According to SOGGA, TiV₂CrN₄ (Imma, no. 74) (ordered Imma structure with 46% unlike-atom pairs) has a density of electronic states g(E) within roughly 0.4 eV on either side of the Fermi level of 0.681 states/eV per atom, a spin polarisation near the Fermi level of 21.49 % and a maximum spin magnetic moment on a single atom of 2.008 Bohr magnetons.
According to DFT-r2SCAN, CaPb₂Te₂Se (Immm, no. 71) has a density ρ of 6.728 g cm⁻³, an avg. NN distance rNN of 3.129 Å, an a-axis length of 4.491 Å, a length of lattice vector b of 6.404 Å, a c lattice constant of 13.54 Å and a mean Ca-site bond distance (CN = 6) of 3.180 Å.
At the HSE06+D3 level, C₂₀H₈O₂ (P2₁/c, no. 14) shows a mean O-site bond distance (CN = 2) of 1.421 Å.
According to DFT-PBEsol, Ti₂Rh (I4/mmm, no. 139) (ε_[001] = -1.5%, uniaxial) has a volume per atom of 14.8 Å³/atom.
According to DFT-HSE06, Fe₂GaC (P-6m2, no. 187) ((10-10)-plane biaxial strain: -3%) has a density of electronic states g(E) within roughly 0.4 eV on either side of the Fermi level of 0.236 states/eV per atom and a maximum spin magnetic moment on a single atom of 1.917 Bohr magnetons.
At the DFT-HSE06 level, K₂Ge₂Se₅ (P2₁/c, no. 14) shows a theoretical energy gap of 2.94 eV.
At the DFT-HSE06 level, FeCuSi (Cmcm, no. 63) shows a formation energy from the elements of -0.02 eV atom⁻¹.
At the DFT-r2SCAN level, BaAg₂ (P6/mmm, no. 191) shows a θD from elastic constants of 167.0 K.
According to DFT-r2SCAN, RbAlP (C2/m, no. 12) has a formation energy from the elements of -0.58 eV atom⁻¹.
At the vdW-DF-cx level, MgZn₃Se₄ (P3m1, no. 156) (with the lattice vectors of MgZn₃S₄) shows a CBM effective mass of 0.13 m₀.
According to DFT-HSE06, beta-cobalt metal (ferromagnetic alignment) has a density of electronic states g(E) within roughly 0.4 eV on either side of the Fermi level of 0.406 states/eV per atom, a spin polarisation near the Fermi level of -57.07 % and a maximum spin magnetic moment on a single atom of 1.867 Bohr magnetons. Experimentally, Co (cubic close-packed (fcc), nanocrystalline, Fm-3m) has an ordered moment of 1.8 μB (film, 21.6 nm, for Co, 300 K, SQUID magnetometry).
According to AM05, BaBi₂PdO₅ (P4/mbm, no. 127) has a volume per atom of 14.8 Å³/atom.